Calculated properties

We ran SCAN on HfZrCrN3 (I4mm) and found that its average volume per atom is 11 Å^3/atom.
We ran PBE+D3(BJ) on AlOCl (Pmmn) (-1% uniaxial strain along [100]) and found that its average volume per atom is 15 Å^3/atom. As measured, unstrained AlOCl (Pmmn) has a volume of 16.71 Å³/atom (diffraction).